GdMg3 (Fm-3m): calculated and measured properties

Volume: calculated: r2SCAN+rVV10 24.45 Å³/atom; PBE 24.88 Å³/atom; r2SCAN 24.69 Å³/atom | lab: 24.41 Å³/atom (diffraction)